Computed values

ytterbium diiodide in Pnnm
functional: r2SCAN meta-GGA
average volume per atom: 40 Å3/atom

AgSn2Sb in P4/mmm
functional: DFT (PBEsol)
average volume per atom: 25 Å3/atom

NbZrO4 in R-3m, uniaxial [0001] strain of +1%
functional: r2SCAN meta-GGA
average volume per atom: 11 Å3/atom

In3Co4Mg in P4/mmm
functional: HSE06 hybrid DFT
average volume per atom: 14 Å3/atom

BiSc2LiO6 in R3, R3 ordering, 100% unlike pairs
functional: r2SCAN+D3(BJ)
average volume per atom: 12 Å3/atom

ZrY4N5 in I4/m
functional: BEEF-vdW
average volume per atom: 14 Å3/atom

AlHg2CuSe4 in Cm, uniaxial [001] strain of +1%
functional: PET-MAD-S 1.6 (machine-learned potential)
average volume per atom: 26 Å3/atom

SnSbSe2 in P2_1/m, (001) plane strained biaxially by -1%
functional: r2SCAN meta-GGA
average volume per atom: 29 Å3/atom

ordered Cd0.875Hg0.125Se0.875Te0.125 in P3m1
functional: PET-OMat-S (machine-learned potential)
average volume per atom: 31 Å3/atom

elemental selenium in P4_2/mnm
functional: r2SCAN+rVV10
remark: doubtful: the k-mesh, or the interpolation on it, may be too coarse
average volume per atom: 27 Å3/atom
measured: Se (P21/c): volume 28.47 Å³/atom (173 K, diffraction)

FeO2I in C2/m
functional: DFT (PBEsol)
average volume per atom: 14 Å3/atom

Ti2Cr in I4/mmm
functional: MACE-MPA-0 (machine-learned potential)
average volume per atom: 15 Å3/atom

Cu3AgRu2 in Amm2
functional: AM05
average volume per atom: 13 Å3/atom

NiFeTaTi in F-43m
functional: DFT-LDA
average volume per atom: 13 Å3/atom

Bi4AuPd2 in R-3m, at a pressure of 1 GPa
functional: MACE-MPA-0 (machine-learned potential)
average volume per atom: 25 Å3/atom

C6H7NS3 in P21/m
functional: rVV10
average volume per atom: 12 Å3/atom